Computed values

1. Na3BrI2 (#8), Imm2 site ordering: PBEsol lattice constant a 8.365 Å, lattice constant b 14.65 Å, lattice constant c 4.862 Å, density 2.756 g/cm³, mean distance to the nearest neighbour 2.901 Å
2. Ti3Ta2NbGe4 (#38), (001)-plane biaxial strain: +2%: r2SCAN lattice constant a 3.567 Å, lattice constant b 9.778 Å, lattice constant c 9.526 Å, density 8.886 g/cm³, mean distance to the nearest neighbour 2.588 Å, shortest distance from Nb to its first shell of neighbours 2.626 Å
3. Mn4Pd8MgInBi2 (#12): PBEsol lattice constant a 15.14 Å, lattice constant b 4.476 Å, lattice constant c 7.787 Å, density 10.40 g/cm³, mean distance to the nearest neighbour 2.679 Å, β of the conventional cell 99.65 °
4. Cr3Mo3Si2 (R-3): r2SCAN lattice constant a 6.660 Å, lattice constant c 16.24 Å, density 7.987 g/cm³, mean distance to the nearest neighbour 2.364 Å, shortest distance from Cr to its first shell of neighbours 2.222 Å, longest distance from Cr to its first shell of neighbours 2.371 Å
5. Ge2Sb2Se5 (P-3m1), P-3m1 order with 29% unlike pairs: r2SCAN+rVV10 lattice constant a 3.997 Å, lattice constant c 16.18 Å, density 5.813 g/cm³, mean distance to the nearest neighbour 2.792 Å
6. BaSrTl2I6 (#146): r2SCAN lattice constant a 8.750 Å, lattice constant c 22.75 Å, density 4.608 g/cm³, mean distance to the nearest neighbour 3.356 Å, shortest distance from Tl to its first shell of neighbours 3.503 Å, longest distance from Tl to its first shell of neighbours 3.557 Å
7. C7H3ClN2O2 (#2): HSE06+D3 lattice constant a 7.204 Å, lattice constant b 7.705 Å, lattice constant c 7.721 Å, density 1.595 g/cm³, mean distance to the nearest neighbour 1.222 Å, shortest distance from O to its first shell of neighbours 1.221 Å; vs experimental value: a = 7.226, b = 7.761, c = 7.797 Å (single crystal, 294 K, single-crystal X-ray diffraction, on the paper's own axes)
8. Na6AsPS8 (Pm), -1% uniaxial strain along [001]: r2SCAN lattice constant a 6.768 Å, lattice constant b 8.545 Å, lattice constant c 7.249 Å, density 1.982 g/cm³, mean distance to the nearest neighbour 2.330 Å, shortest distance from P to its first shell of neighbours 2.039 Å
9. LaNiSb2 (#129): r2SCAN lattice constant a 4.419 Å, lattice constant c 10.10 Å, density 7.426 g/cm³, mean distance to the nearest neighbour 2.873 Å
10. GeIrF6 (R-3): r2SCAN lattice constant a 5.064 Å, lattice constant c 13.87 Å, density 6.128 g/cm³, mean distance to the nearest neighbour 1.889 Å
11. BaPdSb2 (#63): r2SCAN lattice constant a 4.946 Å, lattice constant b 18.64 Å, lattice constant c 4.941 Å, density 7.103 g/cm³, mean distance to the nearest neighbour 2.933 Å; vs experimental value: a = 4.877, b = 18.583, c = 4.889 Å (X-ray diffraction, on the paper's own axes)
12. AgFeClBr3 (#1): PBEsol lattice constant a 5.754 Å, lattice constant b 5.789 Å, lattice constant c 6.701 Å, density 4.076 g/cm³, mean distance to the nearest neighbour 2.319 Å
13. H2MnO2 (C2/m), -3% biaxial strain in the (001) plane: rev-vdW-DF2 lattice constant a 5.550 Å, lattice constant b 3.218 Å, lattice constant c 4.734 Å, density 3.494 g/cm³, mean distance to the nearest neighbour 1.217 Å, shortest distance from H to its first shell of neighbours 0.980 Å; vs experimental value: unstrained H2MnO2 (P-3m1): density = 3.258 g/cm³
14. Ta2Ni2GeSi (#26): r2SCAN lattice constant a 3.704 Å, lattice constant b 7.086 Å, lattice constant c 6.224 Å, density 11.79 g/cm³, mean distance to the nearest neighbour 2.413 Å
15. Sr3Sb2P (#189): HSE06 lattice constant a 8.577 Å, lattice constant c 6.455 Å, density 4.340 g/cm³, mean distance to the nearest neighbour 2.936 Å, shortest distance from P to its first shell of neighbours 2.314 Å, longest distance from P to its first shell of neighbours 2.314 Å
16. SnGe2STe2 (#164), P = 1 GPa: r2SCAN lattice constant a 4.152 Å, lattice constant c 10.19 Å, density 6.014 g/cm³, mean distance to the nearest neighbour 2.887 Å, shortest distance from Sn to its first shell of neighbours 3.119 Å, longest distance from Sn to its first shell of neighbours 3.119 Å
17. MgNi4Ga3 (#166), P = 2 GPa: r2SCAN lattice constant a 4.089 Å, lattice constant c 20.02 Å, density 8.043 g/cm³, mean distance to the nearest neighbour 2.442 Å, shortest distance from Ga to its first shell of neighbours 2.381 Å, longest distance from Ga to its first shell of neighbours 2.939 Å
18. Pt6InAl (P4/mmm): r2SCAN lattice constant a 3.953 Å, lattice constant c 7.911 Å, density 17.63 g/cm³, mean distance to the nearest neighbour 2.745 Å
19. MoRuIrO6 (#156): PBEsol lattice constant a 3.463 Å, lattice constant c 8.268 Å, density 9.383 g/cm³, mean distance to the nearest neighbour 2.067 Å, shortest distance from Mo to its first shell of neighbours 2.089 Å, longest distance from Mo to its first shell of neighbours 2.136 Å
20. NpOI (#129): rVV10 lattice constant a 4.065 Å, lattice constant c 9.074 Å, density 8.416 g/cm³, mean distance to the nearest neighbour 2.703 Å; vs experimental value: a = 4.051, c = 9.193 Å (diffraction)
21. Ru3Al2Si (#65), (100)-plane biaxial strain: +1.5%: r2SCAN lattice constant a 4.141 Å, lattice constant b 12.70 Å, lattice constant c 2.996 Å, density 8.118 g/cm³, mean distance to the nearest neighbour 2.540 Å, shortest distance from Si to its first shell of neighbours 2.522 Å
22. C22H14N2 (P21/c), at 1.5 GPa: r2SCAN+D3(BJ) lattice constant a 9.085 Å, lattice constant c 14.79 Å, density 1.598 g/cm³, mean distance to the nearest neighbour 1.156 Å, shortest distance from N to its first shell of neighbours 1.010 Å, longest distance from N to its first shell of neighbours 1.010 Å
23. AgInS2 (#166), P = 4 GPa: HSE06 lattice constant a 3.728 Å, lattice constant c 19.04 Å, density 6.236 g/cm³, mean distance to the nearest neighbour 2.642 Å, shortest distance from S to its first shell of neighbours 2.609 Å, longest distance from S to its first shell of neighbours 2.742 Å; vs experimental value: AgInS2 (chalcopyrite, I-42d) at ambient pressure: density = 4.97 g/cm³; AgInS2 (R-3m) at ambient pressure: a = 3.76, c = 19.364 Å (diffraction)
24. Zr3Se (#63), uniaxial [010] strain of +3%: r2SCAN lattice constant a 3.679 Å, lattice constant b 10.63 Å, lattice constant c 8.637 Å, density 6.936 g/cm³, mean distance to the nearest neighbour 2.798 Å, shortest distance from Se to its first shell of neighbours 2.758 Å